First-principles data

## A15 Ti3Ir (#223), uniaxially strained by +2.25% along [110]
WC results
remark: doubtful: the cells may differ in a second way, such as a distortion that only some of them made, so their differences needn't come from the stated change
N(E) within ~0.2 eV of EF: 1.228 states/eV per atom

## LaSiO (#166)
PBE0-1/3 results
onset of the high-absorption region (α ≥ 10/μm): 2.737 eV
reflectance at 589 nm: 26.42 %
refractive index at 589 nm: 3.115
optical constant k at λ = 589 nm: 0.001
refractive index at 193 nm: 1.906
optical constant k at λ = 193 nm: 1.684

## C4Cl4S3 (#2), external pressure of 1 GPa
HSE06+D3 results
V/N: 20.3 Å3/atom
observed: C4Cl4S3 (P-1) at ambient pressure: volume = 21.18 Å³/atom (180 K, diffraction)

## Fr4Mg2Se3O (#8)
hybrid DFT (HSE06) results
calculated Eg^dir: 2.658 eV

## Ir4CoAl5 (#123), (001)-plane biaxial strain: +2.4%, cell clamped out of plane
DFT (r2SCAN) results
remark: doubtful: two programs disagree under PBEsol
elastic strain energy: 24.41 meV per atom

## ordered Cd0.5Zn0.5 (#221)
hybrid DFT (HSE06) results
calculated electronic band gap: 0.00 eV

## Pt2CuAl4 (#166)
HLE17 results
N(E) within ~0.2 eV of EF: 0.287 states/eV per atom

## Cs2AgBr7 (I4/mmm)
PET-OMat-S (machine-learned potential) results
formation energy per atom: -0.99 eV per atom

## tetragonal scheelite BVO, (001) in-plane biaxial strain of +1.6%
hybrid DFT (HSE06) results
εzz (z normal to the (001) plane): -1.697 %

## Sr4MgZn3Ge4 (Pmm2)
DFT (r2SCAN) results
density: 4.735 g/cm³
mean nearest-neighbor separation: 2.800 Å

## ScPd5Ge2 (#71)
DFT-PBEsol results
N(E) within ~0.2 eV of EF: 0.442 states/eV per atom

## 4H-zinc sulphide
LAK results
calculated electronic band gap: 3.34 eV
observed: band gap = 3.85 eV (4H)

## CaReF6 (#166)
SevenNet-0 (machine-learned potential) results
lowest q = 0 optical phonon frequency ν_opt (minus sign if imaginary): -70.80 cm⁻¹

## C34H20F4O2 (#2), external pressure of 4.5 GPa
mBEEF results
remark: doubtful
directional harmonic mean hole mass ⟨1/mh*⟩⁻¹: 1.595 mₑ

## ordered CdMnS0.5Se1.5 (#1), uniaxially strained by +2.4% along [001]
TPSS results
total magnetic moment per atom: 0.00 μB/atom

## HfHgS2 (R-3m)
DFT (r2SCAN) results
directional harmonic mean hole mass ⟨1/mh*⟩⁻¹: 0.853 mₑ

## Ru3Co2Ni5 (#166)
MACE-MPA-0 (machine-learned potential) results
V/N: 12.2 Å3/atom

## Sn2ZrSe4Te2 (#164)
rev-vdW-DF2 results
N(E) within ~0.2 eV of EF: 0.330 states/eV per atom

## LiLa2FeO6 (#148), uniaxial ε_[0001] = +1.5%, ε⊥ = 0
PBEsol+DMFT results
remark: not the ground state
largest screened d-shell local moment in the paramagnetic phase: 2.830 μ_B
largest instantaneous d-shell moment m_inst: 3.097 μ_B

## CeSb5 (#12)
PET-OMat-S (machine-learned potential) results
Debye temperature from elastic constants: 181.0 K

## CdZrSi2O7 (#5)
LAK results
onset of the high-absorption region (α ≥ 10/μm): 5.386 eV
reflectance at 589 nm: 8.491 %
refractive index at 589 nm: 1.822
optical constant k at λ = 589 nm: 0.000
refractive index at 193 nm: 1.911
optical constant k at λ = 193 nm: 0.751

## V3Mo3Si2 (#155), sheared by +3.6% between the [1-100] and [0001] axes
DFT-PBEsol results
N(E) within ~0.2 eV of EF: 0.406 states/eV per atom
elastic strain energy: 7.790 meV per atom
shearing stress: 5.219 GPa

## L12 VPd3, (001)-plane biaxial strain: +1%, cell clamped out of plane
WC results
total magnetic moment per atom: 0.32 μB/atom

## Fe2Co9Pd (#156)
DFT-PBEsol results
total magnetic moment per atom: 1.63 μB/atom